Simulation summary

formula  space group  case  theory  remark  result  experimental value
bcc potassium  -  -  r2SCAN+D4  -  cell parameter a 5.326 Å  a = 5.225 Å (bcc, 0 K)
Pt (platinum)  -  -  optB86b-vdW  -  c33 327 GPa; c44 64.3 GPa; c66 64.3 GPa  C44 76.5 GPa (fcc)
YAg  Pm-3m  -  GGA-PBE  -  enthalpy of formation -0.4 eV atom⁻¹  formation enthalpy -53.6 kJ/mol
Ga₂Ru  Fddd, orthorhombic  -  RPBE  -  cell parameter a 4.822 Å; b-axis lattice constant 8.336 Å; unit cell dimension c 8.815 Å  a = 8.19, c = 8.712 Å (orthorhombic TiSi2 type, ceramic, powder XRD, on the paper's own axes)
inverse spinel nickel ferrite  Imma, orthorhombic  -  optB86b-vdW  without LO-TO splitting  top zone-centre optical mode 614 cm-1  NiFe2O4 (alloy, Fd-3m): highest zone-centre phonon 705 cm⁻¹ (295 K, polarized Raman)
LuNi₂B₂C (lutetium nickel borocarbide)  I4/mmm, tetragonal  -  revPBE  -  polycrystalline shear modulus G 73.0 GPa; isotropic Young's modulus 193 GPa; Poisson's ratio (polycrystalline average) 0.323; c11 267 GPa; c12 149 GPa; c13 125 GPa  C11 293.9 GPa (77 K, ultrasonic phase method), C12 163.4 GPa (77 K, ultrasonic phase method)
Fe₂TiO₄ (iron orthotitanate)  Imma, orthorhombic  -  r2SCAN meta-GGA  -  enthalpy of formation -2.2 eV atom⁻¹  Fe2TiO4 (Fd-3m): formation enthalpy -2.2435 eV/atom (298 K)
Re₂O₇ (rhenium heptoxide)  P2₁2₁2₁, orthorhombic  -  B3LYP  it relaxed far from the starting structure  enthalpy of formation -1.6 eV atom⁻¹  formation enthalpy -1240.1 kJ/mol (298 K)
fluorite calcium fluoride  -  -  PBE0  -  calculated direct band gap 10.39 eV  smallest direct gap 12.1 eV (far-UV reflectance)
CrPdO₂  R-3m, rhombohedral  -  optB86b-vdW  -  c33 517 GPa; c44 47.8 GPa; c66 59.5 GPa  -
scheelite-type SrMoO4  I41/a  -  PBE+U  -  calculated band-gap energy 3.8 eV  -
orthorhombic BaBr2  Pnma  -  BLYP  -  calculated band-gap energy 4.4 eV  -
hexagonal Mn₅Si₃  -  -  r2SCAN meta-GGA  -  magnetic moment per atom 1.8 μ_B/atom  -
Gd₂Ba₃P₄S₁₆  Pbcn, orthorhombic  -  BLYP  -  cell parameter a 19.990 Å; b-axis lattice constant 10.698 Å; unit cell dimension c 13.176 Å  a = 19.127, b = 10.28, c = 12.648 Å (293 K, diffraction, on the paper's own axes)
RbFeMo₂O₈ (rubidium iron molybdate)  P-3m1, trigonal  -  HSE06+D3  D3 may have made this false  calculated direct band gap 3.96 eV  -
Cu₂SnS₃ (dicopper tin trisulfide)  Cc, monoclinic  -  vdW-DF2  -  cell parameter a 6.932 Å; b-axis lattice constant 12.009 Å; unit cell dimension c 6.965 Å; lattice parameter β 109.72 °  a = 6.653, b = 11.537, c = 6.665 Å (single crystal, single-crystal X-ray diffraction, on the paper's own axes)
rock-salt BaS  Fm-3m  on the r2SCAN+rVV10 structure  GGA-PBEsol  on the structure from r²SCAN+rVV10, of the electrons alone, at long wavelengths  optical refractive index 2.22; linear birefringence 0.000  refractive index 2.155 (B1, rock salt, at 589 nm)
defect chalcopyrite cadmium indium telluride  -  -  HSE06+D3  -  V/N 34 Å³/atom  volume 34.10 Å³/atom (diffraction)
spodumene (AlLiSi₂O₆)  -  -  DFT-LDA  -  compression modulus 149 GPa  bulk modulus 147.7 GPa (single crystal, single-crystal X-ray P-V data to 3.19 GPa)
hP12-WB2  P63/mmc  -  r2SCAN, corrected for spin-orbit coupling  -  enthalpy of formation -0.3 eV atom⁻¹  -
Sn₂ZnSr₂OS₆  P-42₁m, tetragonal  -  AM05  -  cell parameter a 9.675 Å; unit cell dimension c 6.323 Å  a = 9.664, c = 6.33 Å (tetragonal)
cubic Laves phase Ir₂Lu  -  -  BEEF-vdW, with its ensemble's spread  -  enthalpy of formation -0.8 eV atom⁻¹  -
SrAl₂O₄ (strontium aluminate)  P2₁, monoclinic  -  vdW-DF2  -  V/N 15 Å³/atom  volume 13.71 Å³/atom (diffraction)
xenotime thulium phosphate  -  -  HSE06+D3  without LO-TO splitting  top zone-centre optical mode 1101 cm-1  highest zone-centre phonon 1065 cm⁻¹ (single crystal, 295 K, polarised Raman scattering)